Computed values

| formula | symmetry | case | observed | method | result |
|---|---|---|---|---|---|
| PdTaNbS6 | - | sheet | - | GGA-PBE | a-axis length 3.282 Å; b 18.28 Å; average nearest-neighbor distance ⟨d_NN⟩ 2.414 Å; height difference Δz between the highest and lowest atoms 3.659 Å |
| CaCuP | P63/mmc | +3% uniaxial strain along [0001] | unstrained CaCuP (P63/mmc): a = 4.06, c = 7.811 Å (powder XRD) | r²SCAN | a-axis length 3.993 Å; c-axis lattice parameter 8.129 Å; density 3.982 g/cm³; average nearest-neighbor distance ⟨d_NN⟩ 2.561 Å; shortest Ca nearest-neighbour distance 3.073 Å; longest center-to-vertex distance in the Ca coordination polyhedron 3.073 Å |
| ordered Sn0.125Si0.375Ge0.5 | No. 25 | - | - | r²SCAN | a-axis length 4.015 Å; b 8.045 Å; c-axis lattice parameter 5.678 Å; density 4.468 g/cm³; average nearest-neighbor distance ⟨d_NN⟩ 2.426 Å; shortest Sn nearest-neighbour distance 2.583 Å |
| NaAg2CrF6 | No. 14 | - | - | PBE+U | a-axis length 5.785 Å; b 5.881 Å; c-axis lattice parameter 10.05 Å; lattice parameter β (conventional cell) 125.1 ° |
| HfZr2GeO8 | No. 115 | at a pressure of 5 GPa | - | GGA-PBE | a-axis length 3.524 Å; c-axis lattice parameter 10.55 Å; density 7.116 g/cm³; average nearest-neighbor distance ⟨d_NN⟩ 2.012 Å; shortest O nearest-neighbour distance 1.971 Å; longest center-to-vertex distance in the O coordination polyhedron 2.034 Å |
| Ti2ZrS3Se3 | No. 156 | +1.5% [1-100] uniaxial strain | - | rev-vdW-DF2 | a-axis length 3.569 Å; c-axis lattice parameter 17.57 Å; density 4.495 g/cm³; average nearest-neighbor distance ⟨d_NN⟩ 2.532 Å; shortest Zr nearest-neighbour distance 2.658 Å; longest center-to-vertex distance in the Zr coordination polyhedron 2.667 Å |
| zirconium silicon sulfide (ZrSiS) | No. 129 | -0.8% (110) biaxial strain | unstrained ZrSiS (P4/nmm): a = 3.544, c = 8.055 Å (diffraction); unstrained ZrSiS (tetragonal, P4/nmm): density = 4.91 g/cm³ (directly measured density) | GGA-PBEsol | a-axis length 3.506 Å; c-axis lattice parameter 7.977 Å; density 5.126 g/cm³; average nearest-neighbor distance ⟨d_NN⟩ 2.564 Å; shortest S nearest-neighbour distance 2.613 Å; longest center-to-vertex distance in the S coordination polyhedron 2.781 Å |
| In4GaP3As2 | No. 160 | -2.4% (0001) biaxial strain | - | GGA-PBEsol | a-axis length 4.055 Å; c-axis lattice parameter 51.78 Å; density 5.213 g/cm³; average nearest-neighbor distance ⟨d_NN⟩ 2.500 Å; shortest As nearest-neighbour distance 2.442 Å; longest center-to-vertex distance in the As coordination polyhedron 2.615 Å |
| Cs4HgNi3F12 | No. 65 | - | - | PBE+U | a-axis length 8.710 Å; b 17.36 Å; c-axis lattice parameter 4.363 Å |
| GaTaCSi | P3m1 | at 1.5 GPa | - | GGA-PBEsol | a-axis length 3.099 Å; c-axis lattice parameter 14.53 Å; density 7.989 g/cm³; average nearest-neighbor distance ⟨d_NN⟩ 2.143 Å; mean distance between the Si site and its first-shell neighbors 2.848 Å |
| YGaAlN3 | Cm | - | - | GGA-PBE | a-axis length 5.856 Å; b 10.25 Å; c-axis lattice parameter 5.228 Å; density 4.816 g/cm³; average nearest-neighbor distance ⟨d_NN⟩ 1.980 Å; lattice parameter β (conventional cell) 90.09 ° |
| sulphotsumoite (Bi3Te2S) | - | - | a = 4.316, c = 23.43 Å (sulphotsumoite), density = 8.13 g/cm³ (sulphotsumoite, calculated from cell, X-ray) | PBE+D3(BJ) | a-axis length 4.320 Å; c-axis lattice parameter 23.20 Å; density 8.098 g/cm³; average nearest-neighbor distance ⟨d_NN⟩ 2.993 Å; shortest Bi nearest-neighbour distance 2.782 Å; longest center-to-vertex distance in the Bi coordination polyhedron 3.215 Å |
| scheelite lutetium orthovanadate | - | - | LuVO4 (zircon type, I41/amd): density = 6.23 g/cm³ | GGA-PBEsol | a-axis length 4.963 Å; c-axis lattice parameter 10.95 Å; density 7.139 g/cm³; average nearest-neighbor distance ⟨d_NN⟩ 1.822 Å |
| tetragonal BTO | - | -2.4% (110) biaxial strain | unstrained BaTiO3 (P4mm): density = 6 g/cm³ (300 K); unstrained BaTiO3 (tetragonal perovskite, P4mm): a = 3.994 Å (300 K, powder XRD) | GGA-PBE | a-axis length 3.962 Å; c-axis lattice parameter 4.102 Å; density 6.016 g/cm³; average nearest-neighbor distance ⟨d_NN⟩ 2.079 Å; shortest Ba nearest-neighbour distance 2.754 Å; longest center-to-vertex distance in the Ba coordination polyhedron 2.919 Å |
| Ta2TiVC4 | No. 47 | +1.6% (010) biaxial strain | - | GGA-PBEsol | a-axis length 3.124 Å; b 4.322 Å; c-axis lattice parameter 6.252 Å; density 10.01 g/cm³; average nearest-neighbor distance ⟨d_NN⟩ 2.161 Å; shortest C nearest-neighbour distance 2.161 Å |
| FeCo2 | No. 12 | +1.5% [001] uniaxial strain | - | GGA-PBEsol | a-axis length 10.72 Å; b 2.474 Å; c-axis lattice parameter 5.000 Å; density 8.959 g/cm³; average nearest-neighbor distance ⟨d_NN⟩ 2.444 Å; shortest Co nearest-neighbour distance 2.433 Å |
| Nb3W3C5 | Cm | +2.4% uniaxial strain along [100] | - | GGA-PBE | a-axis length 5.540 Å; b 9.386 Å; c-axis lattice parameter 5.361 Å; density 11.31 g/cm³; average nearest-neighbor distance ⟨d_NN⟩ 2.120 Å; shortest W nearest-neighbour distance 2.060 Å |
| Sn3PtSe8 | P-3m1 | +0.8% biaxial strain in the (0001) plane | - | r2SCAN+rVV10 | a-axis length 3.832 Å; c-axis lattice parameter 23.82 Å; density 6.485 g/cm³; average nearest-neighbor distance ⟨d_NN⟩ 2.673 Å; shortest Sn nearest-neighbour distance 2.717 Å; longest center-to-vertex distance in the Sn coordination polyhedron 2.718 Å |
| CdZn5S6 | No. 156 | +3% (0001) biaxial strain | - | GGA-PBE | a-axis length 4.014 Å; c-axis lattice parameter 18.91 Å; density 3.975 g/cm³; average nearest-neighbor distance ⟨d_NN⟩ 2.379 Å; shortest Cd nearest-neighbour distance 2.522 Å; longest center-to-vertex distance in the Cd coordination polyhedron 2.561 Å |
| ScVC2 | No. 166 | -2.4% (10-10) biaxial strain | - | GGA-PBE | a-axis length 3.085 Å; c-axis lattice parameter 15.04 Å; density 4.916 g/cm³; average nearest-neighbor distance ⟨d_NN⟩ 2.116 Å; shortest V nearest-neighbour distance 2.075 Å; longest center-to-vertex distance in the V coordination polyhedron 2.115 Å |
| Ag5In3Sb4 | No. 25 | - | - | GGA-PBEsol | a-axis length 4.118 Å; b 4.139 Å; c-axis lattice parameter 16.00 Å; density 8.347 g/cm³; average nearest-neighbor distance ⟨d_NN⟩ 2.944 Å; shortest Ag nearest-neighbour distance 2.877 Å |
| Nb3Sn | Pm-3m | - | Nb3Sn (Cr3Si type, Pm-3n): density = 8.92 g/cm³ (from X-ray cell, X-ray density) | GGA-PBEsol | a-axis length 4.172 Å; density 9.086 g/cm³; average nearest-neighbor distance ⟨d_NN⟩ 2.950 Å; shortest Sn nearest-neighbour distance 2.950 Å; longest center-to-vertex distance in the Sn coordination polyhedron 2.950 Å |
| WN | P63/mmc | +1.5% uniaxial strain along [1-100] | unstrained WN (hexagonal, P-6m2): density = 15940 kg/m³ | GGA-PBE | a-axis length 2.884 Å; c-axis lattice parameter 11.56 Å; density 15.94 g/cm³; average nearest-neighbor distance ⟨d_NN⟩ 2.177 Å; shortest W nearest-neighbour distance 2.157 Å; longest center-to-vertex distance in the W coordination polyhedron 2.240 Å |
| NaFe2AgF7 | No. 74 | - | - | PBE+U | a-axis length 7.320 Å; b 10.79 Å; c-axis lattice parameter 7.762 Å |